First-principles data

We ran revTPSS on the lithium oxide Li₂O (Pn-3m, #224) and found that its mean atomic volume is 12.0 Å3/atom. In experiments on Li2O (Fm-3m), the volume is 8.22 Å³/atom (diffraction).
When K₃S₂O (P3, #143) (biaxially strained by +0.8% in the (0001) plane) is calculated with SevenNet-l3i5 (machine-learned potential), the mean atomic volume is 27.3 Å3/atom.
We ran PBEsol on antifluorite Na₂Se and found that its mean atomic volume is 25.9 Å3/atom. Experimentally, it has a volume of 26.31 Å³/atom (diffraction).
We ran PBEsol on CaAl2HfO6 (P4/mmm) and found that its mean atomic volume is 9.7 Å3/atom.
We ran LDA on AlBNSb (P-6m2, #187) and found that its mean atomic volume is 19.0 Å3/atom.
We ran PET-OMAD-S (machine-learned potential) on FeInNP (Pmm2, #25) (biaxially strained by +3% in the (001) plane) and found that its mean atomic volume is 15.4 Å3/atom.
We ran PET-OMat-S+D3(BJ) (machine-learned potential) on the yttrium scandium nitride YSc₂N₃ (P-3m1, #164) (+2% uniaxial strain parallel to [0001]) and found that its mean atomic volume is 12.4 Å3/atom.
When ordered GaP₀.₂₅As₀.₅Sb₀.₂₅ (I-42m, #121) is calculated with PET-OMAD-S (machine-learned potential), the mean atomic volume is 23.3 Å3/atom.
We ran PET-MAD-S 1.6 (machine-learned potential) on Zr₂CN (P4/mmm, #123) (+2.25% uniaxial strain parallel to [100]) and found that its mean atomic volume is 12.8 Å3/atom.
When ordered CdS₀.₆Se₀.₄ (R3m, #160) is calculated with LDA, the mean atomic volume is 25.6 Å3/atom.
When the platinum arsenide PtAs₂ (P-3m1, #164) is calculated with r2SCAN+D3(BJ), the mean atomic volume is 18.2 Å3/atom. Measurements on PtAs2 (Pa-3) find a volume of 17.71 Å³/atom (diffraction).
When HfTi3O8 (Pm) is calculated with PBEsol, the mean atomic volume is 17.4 Å3/atom.